Calculated properties

crystal, space group, system, theory, remark, result, observed
ordered WGe0.25Si1.75, "Pm, no. 6", (001) plane strained biaxially by +1.6%, DFT-PBE, -, D(E) averaged from about 0.4 eV below to about 0.4 eV above EF 0.168 states/eV per atom; elastic strain energy 10.99 meV per atom; average in-plane stress (tensile positive) 7.783 GPa, -
MgZnSiSe4, "C2/m, no. 12", -, SevenNet-0 (machine-learned potential), -, volume per atom 24.5 Å³ per atom, -
cubic strontium titanium trioxide, -, at 4 GPa, HSE03, -, calculated bandgap 2.98 eV, "SrTiO3 (cubic perovskite, Pm-3m) at ambient pressure: band gap 3.2 eV"
LuCdAlC2, P-4m2, -, DFT-PBE, -, me* 0.21 m_0, -
ordered ZnS0.5Se0.5, "P3m1, no. 156", -, DFT-PBEsol, -, volume per atom 20.8 Å³ per atom, -
Sr2ZrTiO6, Pmm2, on the lattice of Ba2ZrTiO6, DFT-PBE, -, nearest-neighbor distance averaged over all atoms 2.104 Å; mean Sr-site bond distance (CN = 12) 2.949 Å, -
cinnabar CdTe, P3121, -, PET-MAD-S 1.6 (machine-learned potential), without LO-TO splitting, highest Γ-point phonon frequency 159 cm^-1, CdTe (F-43m): highest zone-centre phonon 141 cm⁻¹ (Raman scattering)
orthorhombic nickel monogermanide, -, (010) plane strained biaxially by -1%, DFT-PBE, -, maximum distance from Ni to its first-shell neighbors 2.818 Å; strain along the (010) plane normal 1.281 %, -
K2PdH4, I4/mmm, -, DFT-r2SCAN, -, volume per atom 18.4 Å³ per atom, -
NbMo, "Cmmm, no. 65", -, DFT-PBE, -, bulk modulus 215 GPa, -
FeAuNi2, "Pmma, no. 51", -, EAM (force field), -, bulk modulus 130 GPa, -
MgCoO2, "P3m1, no. 156", -, PET-OMat-S (machine-learned potential), -, minimum optical phonon frequency ω_min at the Γ point (imaginary modes negative) 56.57 cm^-1, -
MgCuPI, "P4/mmm, no. 123", keeping the MgCuPBr lattice, PET-OMat-S (machine-learned potential), -, C11 105.4 GPa; C12 112.0 GPa; C13 50.54 GPa; C33 243.1 GPa; C44 19.52 GPa, -
NaLaHf2O6, P4/mmm, -, SevenNet-l3i5 (machine-learned potential), -, bulk modulus 170 GPa, -
Au2PdIn3Sn6, "Cm, no. 8", (100) plane strained biaxially by +1.5%, DFT-PBEsol, -, lattice constant a 23.14 Å; b-axis length 4.411 Å; cell length c 5.892 Å; mass density 8.597 g/cm^3; nearest-neighbor distance averaged over all atoms 2.813 Å; minimum first-shell distance around Au 2.809 Å, -
ordered Cd0.5Zn0.5SiO3, "R3, no. 146", -, DFT-PBEsol, doubtful, mh* (harmonic average over directions) 1.985 m_0, -